Compound, Symmetry, Case, observed, Method, Remark, Result
MoSi, P213, -, -, DFT (r2SCAN), -, computed electronic band gap 0.00 eV
CsCl-type TiZn, -, -, -, WC, -, mean atomic volume 14.7 Å3/atom
Ge3Si5, Cm, -, -, DFT (PBEsol), -, computed electronic band gap 0.36 eV
B4AlNSb4, R3m, -, -, SevenNet-0 (machine-learned potential), without LO-TO splitting, maximum zone-center phonon frequency (no LO-TO splitting) 953 cm-1
Ta3Nb3Sn2, Pmm2, "+2% strain along the [100] axis, no transverse cell relaxation", -, DFT (PBEsol), -, mean distance to the closest neighbouring atom 2.698 Å; minimum first-shell distance around Nb 2.586 Å; largest Nb–ligand distance in the first coordination shell 3.273 Å
Ga7AlP2As6, R3, -, -, GFN1-xTB (tight binding), -, lowest Γ-point phonon frequency excluding acoustic modes (imaginary reported as negative) 58.10 cm-1
Zr5C2N3, R-3m, +3% biaxial strain in the (0001) plane, -, DFT (r2SCAN), -, out-of-plane strain normal to (0001) -1.723 %
CdZnGa4O8, F-43m, -, -, SCAN, doubtful, direction-averaged hole mass m_h (harmonic mean) 1.952 mₑ
simple cubic antimony, -, pressurized to 1 GPa, -, DFT-LDA, -, density of states N(E) averaged over approximately E_F ± 0.2 eV 0.498 states/eV per atom; mean Fermi speed 15.72 10⁵ m/s
zinc-blende cadmium telluride, -, -, band gap = 1.45 eV (bulk), DFT (r2SCAN), -, "computed direct gap E_g,dir 1.165 eV"
AuBe, Pm-3m, -, AuBe (P213): volume = 12.71 Å³/atom (diffraction), DFT (PBE), -, mean atomic volume 13.1 Å3/atom
FeAuNi2, R-3m, -, -, EAM (force field), -, bulk modulus B 133 GPa